{"compound": "TaNb2Cr3N6", "space_group": "P31m", "method": "PBEsol", "V/N [Å3/atom]": 11.4}
{"compound": "α-quartz silica", "space_group": "P3_221", "method": "PBE", "V/N [Å3/atom]": 13.4, "observed": "volume 12.55 Å³/atom (diffraction)"}
{"compound": "Ga2ScN3", "space_group": "Cm", "method": "PBE", "V/N [Å3/atom]": 12.7}
{"compound": "NiPt2Pd3Si3", "space_group": "Amm2", "method": "PBEsol", "V/N [Å3/atom]": 13.5}
{"compound": "AgInSn", "space_group": "Cm", "method": "PET-OMat-S (machine-learned potential)", "V/N [Å3/atom]": 24.0}
{"compound": "ordered Sr0.5Ca0.5", "space_group": "Pm-3m", "method": "PET-OMAD-S (machine-learned potential)", "V/N [Å3/atom]": 45.5}
{"compound": "ordered Hf0.5Zr0.5N", "space_group": "I4_1/amd", "method": "rev-vdW-DF2", "V/N [Å3/atom]": 11.7}
{"compound": "NaBiSSe", "space_group": "Pmn21", "method": "PBE", "V/N [Å3/atom]": 25.3}